DFT results

GGA-PBE run on calcium osmium sulfide (CaOsS₃) (space group I4/mcm) finished: volume per atom = 19.2 Å³/atom
PET-OMAD-S (machine-learned potential) run on Li2O (space group Pn-3m) finished: volume per atom = 11.8 Å³/atom; vs measured: Li2O (Fm-3m): volume 8.19 Å³/atom (diffraction)
GGA-PBEsol run on Hf₂CN (space group P4/mmm) finished: D(E) averaged from about 0.2 eV below to about 0.2 eV above EF = 0.215 states/eV per atom, avg. Fermi velocity vF = 9.161 10⁵ m/s
DFT-LDA run on ZnGeO₂ (space group Cmc2₁) (remark: doubtful: it includes the strain energy of another functional's geometry) finished: formation energy per atom = -1.43 eV/atom
GGA-PBEsol run on LiBiZr2O6 (space group P4/mmm) (remark: doubtful: it includes the strain energy of another functional's geometry) finished: formation energy per atom = -2.53 eV/atom
GGA-PBEsol run on Mn2NiSn (space group Ama2) finished: density of states at the Fermi energy = 0.834 states/eV per atom, spin polarization near the Fermi level = -9.79 %, largest on-site spin moment = 2.769 Bohr magnetons
DFT-LDA run on TiAg (space group P4/nmm), on the lattice of TiCu finished: D(E) averaged from about 0.2 eV below to about 0.2 eV above EF = 0.454 states/eV per atom, avg. Fermi velocity vF = 4.945 10⁵ m/s
GGA-PBEsol run on WC-type NbN finished: D_calc = 8.342 g/cm^3, ⟨dNN⟩ = 2.215 angstrom, a-axis lattice constant = 2.934 angstrom, c-axis lattice parameter = 2.855 angstrom, average Nb-site bond length (6 nearest neighbors) = 2.215 angstrom; vs measured: a = 2.94, c = 2.79 Å (diffraction); NbN (B1 (NaCl), Fm-3m): density 8.43 g/cm³